Simulation summary

1. TaNb4N5 (P-6m2): PBEsol unit cell dimension a 2.932 Å, lattice parameter c 14.30 Å
2. InGaS3 (R32): PBE unit cell dimension a 6.450 Å, lattice parameter c 17.30 Å, density ρ 4.487 g/cc, ⟨dNN⟩ 2.511 Å, separation of the closest pair of atoms 2.462 Å
3. WHfO4 (Cmmm), Sc-on-W substitution (Sc(W)), 1 in 4: PBE unit cell dimension a 6.819 Å, lattice parameter b 6.949 Å, lattice parameter c 3.105 Å, average distance from the dopant site to its 6 nearest neighbors 2.145 Å, per-atom volume change ΔV/V0 0.697 %
4. La2SO6 (C2/c): PBEsol unit cell dimension a 14.32 Å, lattice parameter b 4.260 Å, lattice parameter c 8.329 Å, density ρ 5.547 g/cc, ⟨dNN⟩ 1.880 Å, β (conventional cell) 107.0 deg [lab value: a = 14.349, b = 4.285, c = 8.386 Å (powder, neutron and X-ray diffraction, on the paper's own axes), density 5.56 g/cm³ (directly measured density, not X-ray)]
5. titanium disulfide (I-42d): PBEsol unit cell dimension a 5.371 Å, lattice parameter c 9.973 Å, density ρ 2.585 g/cc, ⟨dNN⟩ 2.262 Å, separation of the closest pair of atoms 2.262 Å [lab value: TiS2 (hexagonal, P-3m1): density 3.22 g/cm³]
6. AlBN2 (Pmc21): r2SCAN unit cell dimension a 2.824 Å, lattice parameter b 5.004 Å, lattice parameter c 4.553 Å
7. WCrSe4 (P-6m2), Te-on-Se substitution (Te(Se)) (next to 3 W), 1 in 16: rev-vdW-DF2 unit cell dimension a 3.268 Å, lattice parameter c 13.01 Å, average distance from the dopant site to its 3 nearest neighbors 2.714 Å, per-atom volume change ΔV/V0 1.674 %
8. ordered In0.5Ga0.5N (R3m): PBE unit cell dimension a 3.392 Å, lattice parameter c 16.73 Å
9. scandium monosulfide (Immm), Zr-on-Sc substitution (Zr(Sc)), under -0.75% of biaxial strain in the (110) plane, 25% Zr: PBEsol unit cell dimension a 3.616 Å, lattice parameter b 3.675 Å, lattice parameter c 5.114 Å, average distance from the dopant site to its 6 nearest neighbors 2.581 Å, per-atom volume change ΔV/V0 0.235 %
10. SnGe2SiO8 (P2): r2SCAN unit cell dimension a 4.393 Å, lattice parameter b 5.350 Å, lattice parameter c 4.820 Å
11. HfTaC2 (R-3m): PBE unit cell dimension a 3.216 Å, lattice parameter c 15.82 Å
12. C15 CaAl2, La-on-Ca substitution (La(Ca)), 25% La: PBE unit cell dimension a 8.048 Å, average distance from the dopant site to its 16 nearest neighbors 3.376 Å, per-atom volume change ΔV/V0 1.366 %
13. Bi2SbSe3 (P-3m1): r2SCAN unit cell dimension a 4.549 Å, lattice parameter c 9.122 Å
14. MoSeTe (P-6m2), As-on-Se substitution (As(Se)), 1 in 8: PBE+D3(BJ) unit cell dimension a 3.396 Å, lattice parameter c 12.94 Å, average distance from the dopant site to its 3 nearest neighbors 2.550 Å, per-atom volume change ΔV/V0 -1.361 %
15. Pt5NiGe3Si (Amm2), Sb-on-Ge substitution (Sb(Ge)) (7-fold site), 1 in 9: PBEsol unit cell dimension a 7.399 Å, lattice parameter b 3.478 Å, lattice parameter c 12.04 Å, average distance from the dopant site to its 7 nearest neighbors 2.642 Å, per-atom volume change ΔV/V0 1.687 %
16. NbAsP (C2/m): PBEsol unit cell dimension a 9.138 Å, lattice parameter b 3.321 Å, lattice parameter c 7.573 Å